W6Mo (space group R-3), (11-20)-oriented surface, 17.9 Å thick layer / PW91 (remark: doubtful: it includes the strain energy of another functional's geometry) / γ_surf: 3.67 J/m^2
Cu2In2STe2Se (space group P1) / PET-MAD-S 1.6 (machine-learned potential) / ΔH_mix relative to Cu2In2SSe3 (C2) and Cu2In2STe3 (C2): 3.128 meV atom⁻¹
hafnium dioxide (HfO2) (space group Pbca) / DFT-PBEsol / length of lattice vector a: 5.165 Å / length of lattice vector b: 5.273 Å / cell parameter along the c axis: 10.12 Å / theoretical density: 10.14 g/cm^3 / nearest-neighbor distance averaged over all atoms: 2.094 Å / closest atom–atom distance: 2.053 Å; vs experimental value: a = 5.06, b = 10.017, c = 5.228 Å (diffraction, on the paper's own axes); HfO2 (phase not stated): density = 10.108 g/cm³ (X-ray diffraction)
WMoGeSi3 (space group P4mm), (110)-oriented surface, 9.1 Å thick layer / PW91 / calculated band gap E_g: 0.00 eV
Nb3S4 (space group P6_3/m), (0001)-oriented surface, 8.4 Å thick layer / SevenNet-0 (machine-learned potential) / γ_surf: 0.82 J/m^2
Zr2As3P (space group Pm) / DFT-PBEsol / electronic DOS in a window of about ±0.4 eV centered on the Fermi energy: 0.187 states/eV per atom
orthorhombic nickel monogermanide, (100)-oriented surface, 5.3 Å thick layer / PET-OMat-S (machine-learned potential) / γ_surf: 1.52 J/m^2
V6FeNi (space group Pm-3), Cr atom occupying a Fe lattice site (Cr(Fe)), 1-in-4 replacement / DFT-PBE / energy of substitution: 0.73 eV
MgZn2HgSe4 (space group Pmm2) / DFT-PBE / length of lattice vector a: 4.177 Å / length of lattice vector b: 8.320 Å / cell parameter along the c axis: 5.992 Å
monoclinic Li2MnO3 / DFT (LDA) / length of lattice vector a: 4.833 Å / length of lattice vector b: 8.356 Å / cell parameter along the c axis: 4.905 Å; vs experimental value: a = 4.917, b = 8.507, c = 5.012 Å (6 K, neutron powder diffraction, on the paper's own axes)
Ta3Nb (space group Fm-3m) / MS2 / electronic DOS in a window of about ±0.4 eV centered on the Fermi energy: 1.284 states/eV per atom
Cd4Te3Se (space group P-43m) / bond-order (force field) / average volume per atom: 32.3 Å^3/atom